formula	space group	case	method	remark	result	experimental value
tetragonal thallium aluminum antimonide (TlAlSb$_{2}$)	P$\bar{4}$m2	lattice fixed to that of InAlSb$_{2}$	DFT (PBEsol)	-	mean distance to the nearest neighbour 2.707 Å; mean distance from the Tl site to its 4 nearest neighbours 2.827 Å	-
cubic Ni-W compound NiW$_{3}$	Fm$\bar{3}$m	-	DFT (PBE)	-	shear modulus (Hill average) 48.86 GPa; Young's modulus (Hill average) 138.2 GPa; elastic constant C11 278.4 GPa; elastic constant C12 261.7 GPa; elastic constant C44 125.7 GPa; Poisson's ratio (Hill average) 0.414	-
tetragonal Pt-Fe-Co-Ni compound PtFeCo$_{3}$Ni$_{3}$	P4mm	-	MACE-MPA-0 (machine-learned potential)	-	shear modulus (Hill average) 97.61 GPa; Young's modulus (Hill average) 252.1 GPa; elastic constant C11 286.1 GPa; elastic constant C12 150.4 GPa; elastic constant C13 163.0 GPa; elastic constant C33 286.6 GPa	-
cubic Mo-Pt compound Mo$_{3}$Pt	Pm$\bar{3}$m	-	MACE-MPA-0 (machine-learned potential)	without LO-TO splitting	highest zone-center phonon 147 cm⁻¹	-
monoclinic ordered In$_{0.75}$Al$_{0.25}$N	C2/m	uniaxial strain ε = -1% along [010]	DFT (PBE)	-	longest distance from In to its first shell of neighbours 2.449 Å; mean transverse strain 0.236 %	-
cubic GeHfO$_{6}$Sr$_{2}$	Fm$\bar{3}$m	-	MACE-MPA-0+D3(BJ) (machine-learned potential)	-	shear modulus (Hill average) 105.5 GPa; Young's modulus (Hill average) 263.3 GPa; elastic constant C11 317.7 GPa; elastic constant C12 101.6 GPa; elastic constant C44 103.9 GPa; Poisson's ratio (Hill average) 0.247	-
Ni	-	-	optB86b-vdW	-	volume 11 Å³ per atom	volume 10.94 Å³/atom (293 K, diffraction)
orthorhombic ordered BaFe$_{2}$S$_{1.5}$Se$_{1.5}$	Amm2	-	optB88-vdW	doubtful: it includes the strain energy of another functional's geometry	formation energy -1.0 eV per atom	-